{"formula": "VSi", "sg": "No. 62", "xc": "PBE", "DOS within ~0.4 eV of E_F [states/eV per atom]": 0.907, "ΔE relative to Cmmm [meV per atom]": -85.91}
{"formula": "MgAgAs-type ScAuSn", "case": "-1.5% uniaxial strain along [001]", "lab value": "unstrained ScAuSn (F-43m): volume 22.04 Å³/atom (diffraction)", "xc": "r2SCAN", "average volume per atom [Å³/atom]": 22.4}
{"formula": "Ga3AsSb2", "sg": "No. 156", "xc": "PBEsol", "average volume per atom [Å³/atom]": 26.6}
{"formula": "Si5C3Ge2", "sg": "No. 160", "case": "+2.25% shear strain between [0001] and [1-100]", "xc": "PBEsol", "DOS within ~0.2 eV of E_F [states/eV per atom]": 0.232, "E_strain [meV per atom]": 0.469, "shear stress τ [GPa]": 0.523}
{"formula": "Mg2LaNi6Cu3", "sg": "No. 194", "xc": "PBE", "maximum site-projected spin moment [μ_B]": 0.000}
{"formula": "Pb2NbZrO6", "sg": "No. 225", "case": "+0.5% uniaxial strain along [110]", "xc": "PET-OMAD-S (machine-learned potential)", "average volume per atom [Å³/atom]": 13.7}
{"formula": "CaLa2FeO6", "sg": "No. 148", "case": "on the lattice of SrLa2FeO6", "xc": "LDA", "maximum site-projected spin moment [μ_B]": 1.640}
{"formula": "BN", "sg": "No. 194", "lab value": "volume 9.04 Å³/atom (diffraction)", "xc": "r²SCAN+rVV10", "average volume per atom [Å³/atom]": 8.9}